Calculated properties

Crystal; Space group; System; Functional; Remark; Result; measured
Ni2P; P-62m; -2.4% uniaxial strain along [0001]; DFT-PBE; -; mean transverse strain 0.881 %; -
tetragonal Pb3Hf2TiO9; P4/mmm; -; MS2; -; volume 13.3 Å³ per atom; -
monoclinic Hf2ZrSe5Te; Cm; (100) biaxial strain, ε = -3%; PBE+D3(BJ); -; "longest distance from Se to its first shell of neighbours 2.714 Å; strain normal to the (100) plane 2.588 %"; -
cubic HfSiO4 (hafnium(IV) silicate); F-43m; (111) biaxial strain, ε = +2%; DFT-PBE; without LO-TO splitting; highest zone-center phonon 1031 cm⁻¹; unstrained HfSiO4 (I41/amd): highest zone-centre phonon 1022 cm⁻¹ (powder, Raman spectroscopy)
orthorhombic Sn4SiGe5; Imm2; -; DFT (r2SCAN); -; "lattice constant a 4.246 Å; lattice constant b 4.251 Å; lattice constant c 30.20 Å; density 5.276 g/cm³; mean distance to the nearest neighbour 2.568 Å"; -
SnPbSTe; Pmn21; -3% biaxial strain in the (010) plane, other dimensions held; rev-vdW-DF2; -; "mean distance to the nearest neighbour 2.856 Å; shortest distance from Pb to its first shell of neighbours 2.705 Å; longest distance from Pb to its first shell of neighbours 2.913 Å"; -
orthorhombic In2GaAlSb4; Pmm2; -; DFT-PBEsol; -; volume 31.4 Å³ per atom; -
Co2Mg11; I-43m; -; SevenNet-l3i5 (machine-learned potential); without LO-TO splitting; highest zone-center phonon 333 cm⁻¹; -
cubic Hf4Co7Ge6; Im-3m; -; DFT (LDA); -; density of states within about 0.4 eV of the Fermi level 0.500 states/eV per atom; -
orthorhombic MnFe2Pd4Pt5; Pmm2; constrained to the MnFe2Pd4Ni5 lattice; TPSS; -; magnetic moment 1.05 μB per atom; -
rhombohedral Y3AlO6; R3; -; DFT-PBE; -; electron effective mass 0.52 electron masses; -
wurtzite InN; P63mc; +1.5% uniaxial strain along [1-100], other dimensions held; hybrid DFT (HSE06); -; calculated band gap 0.43 eV; unstrained InN (P63mc): band gap 0.7 eV (photoluminescence)
Al2B4N3P3; Cm; -; DFT-PBEsol; -; mean distance from the Al site to its first shell of neighbours 1.874 Å; -
trigonal AuSbSn2; P-3m1; -; r²SCAN+rVV10; doubtful; mean Fermi velocity 10.51 10⁵ m/s; -
cubic Pb2NiWO6 (lead nickel tungstate); Fm-3m; uniaxial strain ε = -1% along [001]; DFT (r2SCAN); doubtful; hole mass (harmonic mean over directions) 0.709 m_e; -
tetragonal MgPbBi2; P4/mmm; (001) biaxial strain, ε = +2.4%; PET-OMAD-S (machine-learned potential); -; volume 28.8 Å³ per atom; -
Hf2Ti3O10; C2/m; -; MACE-MPA-0 (machine-learned potential); -; lowest optical phonon at the zone centre (negative if imaginary) -175.9 cm⁻¹; -
orthorhombic PbBr2 (plumbous bromide); Pnma; uniaxial strain ε = -1% along [100]; HSE06@PBE; -; calculated band gap 3.26 eV; -
rhombohedral HfWTi3C5; R3m; (0001) biaxial strain, ε = -0.5%; DFT-PBE; -; strain normal to the (0001) plane 0.299 %; -
monoclinic NaSc2CuO4; C2/m; -; DFT-PBE; -; formation energy -2.53 eV per atom; -
monoclinic RbKH4N2; Pm; uniaxial strain ε = +1.5% along [100]; hybrid DFT (HSE06); -; calculated smallest direct gap 3.735 eV; -
orthorhombic ZrTi2Si2Ge; Cmmm; P = 5 GPa; DFT (LDA); -; density of states within about 0.2 eV of the Fermi level 0.546 states/eV per atom; -
rhombohedral Cs2LiCoF6; R-3m; (0001) biaxial strain, ε = -1%; DFT-PBEsol; -; "largest spin moment on one atom 2.968 μB; energy relative to the unstrained cell 0.340 meV/atom; mean in-plane stress, positive in tension -0.827 GPa"; -
monoclinic RbLiF2; C2/c; uniaxial ε_[100] = +2%, ε⊥ = 0; DFT-PBEsol; -; electron effective mass 0.54 electron masses; -
hexagonal Na3Li3NiO4; P63mc; -; PBE+U; -; magnetic moment 0.18 μB per atom; -
cubic Mo3Ni; Pm-3m; -; EAM (force field); -; volume 15.8 Å³ per atom; -
anti-K2NiF4-type Ca4P2O; -; -; WC; -; electron effective mass 0.27 electron masses; -
tetragonal NaCuO; I4/mmm; -; DFT-PBEsol; -; volume 15.0 Å³ per atom; volume 15.27 Å³/atom (diffraction)
tetragonal Ba2TiTaO6; P4/mmm; (100) biaxial strain, ε = -1.2%; DFT-PBE; -; density of states within about 0.2 eV of the Fermi level 0.205 states/eV per atom; -
LiLaPbP2; Pmmm; -; PET-OMAD-S (machine-learned potential); -; lowest optical phonon at the zone centre (negative if imaginary) -54.36 cm⁻¹; -
trigonal Mg3P2 (trimagnesium diphosphide); P-3m1; -; PBEsol+D3(BJ); -; electron effective mass 0.33 electron masses; -
tetragonal La2TiFeO6; P4/mmm; -; optB88-vdW; -; magnetic moment 0.30 μB per atom; -